{"formula": "perovskite SrFeO3", "case": "(001) biaxial strain, ε = +1%", "xc": "PBEsol+DMFT", "largest lasting moment of a d shell in the paramagnet [μB]": 3.723, "largest instantaneous moment of a d shell [μB]": 3.888}
{"formula": "Sc3Hf2ZrIr6", "sg": "Cmmm, no. 65", "xc": "BEEF-vdW", "volume [Å³/atom]": 17.4}
{"formula": "Pt2PdNi4", "sg": "R3m, no. 160", "case": "non-spin-polarized", "xc": "PBEsol", "volume [Å³/atom]": 12.6}
{"formula": "Sc2GeTe", "sg": "P-3m1, no. 164", "xc": "HSE06", "remark": "doubtful: it includes the strain energy of another functional's geometry", "energy of formation [eV/atom]": -1.03}
{"formula": "Mg6RhPt5", "sg": "Cmmm", "case": "-4.5% uniaxial strain along [010]", "xc": "PET-MAD-S 1.6 (machine-learned potential)", "volume [Å³/atom]": 15.2}
{"formula": "Y4Si5Ge3", "sg": "C2", "xc": "HSE06", "volume [Å³/atom]": 20.1}
{"formula": "TaMnPd2", "sg": "I4/mmm", "xc": "PBEsol", "remark": "not the ground state", "net moment [μB/atom]": 0.66}
{"formula": "InAl6P7", "sg": "R3m", "case": "+2% uniaxial strain along [11-20]", "xc": "HSE06", "calculated smallest direct gap [eV]": 2.704, "energy relative to the unstrained cell [meV/atom]": 3.284, "uniaxial stress, positive in tension [GPa]": 2.487}
{"formula": "Sc2AuIn", "sg": "P4/mmm", "xc": "optB88-vdW", "bulk modulus [GPa]": 84}
{"formula": "Pb4As2O", "sg": "I4mm", "xc": "LDA", "volume [Å³/atom]": 25.3}
{"formula": "TiP-type HfAs", "sg": "P6_3/mmc, no. 194", "xc": "SCAN", "reflectance at 589 nm [%]": 53.97, "refractive index at 589 nm": 2.834, "extinction coefficient at 589 nm": 3.151, "refractive index at 193 nm": 2.098, "extinction coefficient at 193 nm": 2.505}
{"formula": "Hf3MnPd12", "sg": "P4/mmm, no. 123", "case": "+3% shear, axes [001] and [110]", "xc": "r2SCAN", "calculated band gap [eV]": 0.00}
{"formula": "AgSbS16F6", "sg": "C2/c, no. 15", "case": "pressurized to 0.5 GPa", "xc": "r²SCAN+D3(BJ)-ATM", "volume [Å³/atom]": 20.9, "lab value": "AgSbS16F6 (C2/c) at ambient pressure: volume = 21.92 Å³/atom (diffraction)"}
{"formula": "Hf2MnAu9", "sg": "P4/mmm, no. 123", "xc": "r2SCAN", "volume [Å³/atom]": 18.0}
{"formula": "Co2TaSi2", "sg": "I4/mmm, no. 139", "case": "(100) biaxial strain, ε = -1.2%", "xc": "r2SCAN", "volume [Å³/atom]": 12.3}
{"formula": "Rb2MgMnF6", "sg": "Fm-3m, no. 225", "case": "spin-polarized, FM", "xc": "vdW-DF-cx", "remark": "doubtful: it includes the strain energy of another functional's geometry", "energy of formation [eV/atom]": -3.09}
{"formula": "Gd3Co2Zn", "sg": "P4/mmm", "xc": "PBEsol+U", "remark": "doubtful", "net moment [μB/atom]": 3.45}
{"formula": "Nb4CoPt3Al4", "sg": "Pm, no. 6", "case": "uniaxially strained by -0.8% along [010]", "xc": "r2SCAN", "volume [Å³/atom]": 15.4}
{"formula": "MoCr4Zn", "sg": "F-43m, no. 216", "xc": "r2SCAN", "calculated band gap [eV]": 0.00}
{"formula": "AlIn2N2P", "sg": "P3m1, no. 156", "case": "+2.25% shear, axes [11-20] and [1-100]", "xc": "BLYP", "density of states within about 0.2 eV of the Fermi level [states/eV per atom]": 0.100}
{"formula": "MgY2Ni4Si3", "sg": "P-4m2, no. 115", "case": "(110) biaxial strain, ε = +0.5%", "xc": "r2SCAN", "strain normal to the (110) plane [%]": -0.490}
{"formula": "HgGaBr4", "sg": "P-1", "xc": "DD-r²SCANH", "calculated smallest direct gap [eV]": 4.333}
{"formula": "C6H6INO", "sg": "P21", "xc": "r²SCAN+D3(BJ)", "energy of formation [eV/atom]": -0.17}
{"formula": "Föppl-structure LiO", "case": "(10-10) in-plane biaxial strain of -4.5%, no out-of-plane cell relaxation", "xc": "PBEsol", "calculated smallest direct gap [eV]": 2.284, "lab value": "unstrained LiO (P63/mmc): optical gap = 3.0 eV (powder, 295 K, UV/Vis diffuse reflectance)"}
{"formula": "BaSrPb2Zn2N4", "sg": "Amm2, no. 38", "xc": "r²SCAN0", "calculated smallest direct gap [eV]": 1.547}
{"formula": "VRe2", "sg": "Fd-3m, no. 227", "case": "fixed VMn2 cell", "xc": "LDA (VWN)", "density of states within about 0.2 eV of the Fermi level [states/eV per atom]": 1.142}
{"formula": "SnS", "sg": "P-6m2", "xc": "vdW-DF-cx", "density of states within about 0.2 eV of the Fermi level [states/eV per atom]": 0.253, "mean Fermi velocity [10⁵ m/s]": 6.577, "shear modulus (Hill average) [GPa]": 16.59, "Young's modulus (Hill average) [GPa]": 44.96, "elastic constant C11 [GPa]": 54.07, "elastic constant C12 [GPa]": 38.18, "lab value": "SnS (Pnma): shear modulus = 14.5 GPa (ultrasonic pulse echo), Young's modulus = 39.6 GPa (ultrasonic pulse echo)"}
{"formula": "K2PbCd2Te4", "sg": "C2/m", "xc": "HSE06", "calculated smallest direct gap [eV]": 2.042}
{"formula": "BaSr3SeTe3", "sg": "Amm2, no. 38", "case": "(010) biaxial strain, ε = -2%", "xc": "r2SCAN", "remark": "doubtful", "mean electron mass [m_e]": 0.37}
{"formula": "LuNiZn4", "sg": "F-43m, no. 216", "case": "fixed LuRuZn4 cell", "xc": "revTPSS", "density of states within about 0.2 eV of the Fermi level [states/eV per atom]": 0.602}
{"formula": "InN", "case": "(0001) biaxial strain, ε = +0.75%", "xc": "SCAN", "volume [Å³/atom]": 15.7, "lab value": "unstrained InN (P63mc): volume = 15.39 Å³/atom (diffraction)"}
{"formula": "AgAl2Se4", "sg": "P-42m", "xc": "r2SCAN", "density of states within about 0.2 eV of the Fermi level [states/eV per atom]": 0.525, "shear modulus (Hill average) [GPa]": 13.91, "Young's modulus (Hill average) [GPa]": 37.33, "elastic constant C11 [GPa]": 57.51, "elastic constant C12 [GPa]": 44.26, "elastic constant C13 [GPa]": 25.55}